1. luzonite AlGa3As4 (P-43m): GGA-PBE cell volume per atom 23.9 A^3/atom
2. VGeH (P-6m2): MACE-MPA-0 (machine-learned potential) (remark: doubtful: it relaxed to a cell whose proportions differ from the given one's by over 8%) cell volume per atom 10.6 A^3/atom
3. MgPb3I8 (P2/m): PBE+D3(BJ) cell volume per atom 39.8 A^3/atom
4. polar orthorhombic HfO2 (#29): MACE-MPA-0 (machine-learned potential) cell volume per atom 11.2 A^3/atom [observed: HfO2 (P21/c): volume = 11.53 Å³/atom (diffraction)]
5. Lu2SO2 (#46): PBEsol+D3 cell volume per atom 15.9 A^3/atom
6. ordered In0.5Ga0.5AlO3 (#8): SevenNet-l3i5 (machine-learned potential) cell volume per atom 11.2 A^3/atom
7. Pt2Mo-type VNi2 (#71): GGA-PBE cell volume per atom 11.5 A^3/atom [observed: volume = 11.57 Å³/atom (diffraction)]
8. zircon ThGeO4: revTPSS cell volume per atom 14.5 A^3/atom [observed: volume = 14.24 Å³/atom (diffraction)]
9. LaZn3Pt2 (#191): SevenNet-l3i5 (machine-learned potential) cell volume per atom 18.8 A^3/atom
10. Be6MnFeCo2Zn6 (I-42m): SevenNet-l3i5 (machine-learned potential) cell volume per atom 11.1 A^3/atom
11. Ge3Sn2SiN8 (C2): PET-MAD-S 1.6 (machine-learned potential) cell volume per atom 12.1 A^3/atom
12. ordered Ba1.5Sr0.5AlNbO6 (#107): SevenNet-l3i5 (machine-learned potential) cell volume per atom 13.2 A^3/atom
13. TiRuNb2O8 (C222): GGA-PBEsol cell volume per atom 11.5 A^3/atom
14. ilmenite-type MgSnO3: GGA-PBE cell volume per atom 11.7 A^3/atom
15. KPb2 (Fd-3m): DFT-LDA cell volume per atom 33.4 A^3/atom [observed: KPb2 (P63/mmc): volume = 34.44 Å³/atom (diffraction)]
16. ZrO2 (#29): MACE-MPA-0+D3(BJ) (machine-learned potential) cell volume per atom 11.6 A^3/atom [observed: volume = 11.28 Å³/atom (diffraction)]
17. MoCoSi (#216): GGA-PBE cell volume per atom 14.2 A^3/atom
18. Cd2ZnSTe2 (#44): DFT-LDA cell volume per atom 27.6 A^3/atom
19. HfSi2N4 (#9): GGA-PBE cell volume per atom 10.9 A^3/atom
20. B3PAsSb (P3m1): PET-MAD-S 1.6 (machine-learned potential) cell volume per atom 14.4 A^3/atom
21. TiCo6Si3Ge3 (#156): PET-OMat-S (machine-learned potential) cell volume per atom 12.4 A^3/atom
22. ThCoSi3 (#107): GGA-PBEsol cell volume per atom 16.0 A^3/atom
23. In2CS (#156): GGA-PBE cell volume per atom 21.9 A^3/atom
24. LiMgF3 (#63): GGA-PBEsol cell volume per atom 9.8 A^3/atom
25. CoIrSi2 (#31): PBE+rVV10L cell volume per atom 13.0 A^3/atom
26. Au4Cu (#12): PET-OMAD-S (machine-learned potential) cell volume per atom 15.9 A^3/atom
27. CdMnSSe (#160): SevenNet-l3i5 (machine-learned potential) (remark: not the ground state) cell volume per atom 20.8 A^3/atom
28. Ti (Fm-3m): GGA-PBEsol cell volume per atom 16.7 A^3/atom [observed: Ti (P63/mmc): volume = 17.66 Å³/atom (diffraction)]
29. ZnCdS2 (Cm): Stillinger-Weber (force field) cell volume per atom 22.2 A^3/atom
30. MoAlB MAB phase: r²SCAN cell volume per atom 11.6 A^3/atom [observed: volume = 11.61 Å³/atom (diffraction)]
31. Sn2PbS2Se (#63): GGA-PBEsol cell volume per atom 25.2 A^3/atom
32. SnO (#31): rVV10 cell volume per atom 19.7 A^3/atom [observed: SnO (P4/nmm): volume = 17.46 Å³/atom (diffraction)]